r²SCAN gives CdI2-type ZrSe2 an average volume per atom of 26.9 Å^3/atom.

SCAN predicts that orthorhombic Al2W3O12 has an average volume per atom of 15.2 Å^3/atom.

r²SCAN gives orthorhombic Cr7C3 an average volume per atom of 9.3 Å^3/atom. Experiment gives it a volume of 9.63 Å³/atom (diffraction).

BLYP gives 1T-TiS2 [P-3m1] (remark: it relaxed far from the starting structure) an average volume per atom of 40.5 Å^3/atom. When it is measured, the volume is 18.96 Å³/atom (diffraction).